| compound | symmetry | case | method | result | measured |
|---|---|---|---|---|---|
| 4H-ZnS | - | under biaxial strain of +1.5% in the (0001) plane, other dimensions fixed | r2SCAN | hole mass (harmonic mean over directions) 0.436 m_e | unstrained ZnS (phase not stated): hole mass 0.59 m_e |
| Nb3Sn | Pm-3m | - | PBEsol | volume 18 Å³/atom | Nb3Sn (Pm-3n): volume 18.64 Å³/atom (diffraction) |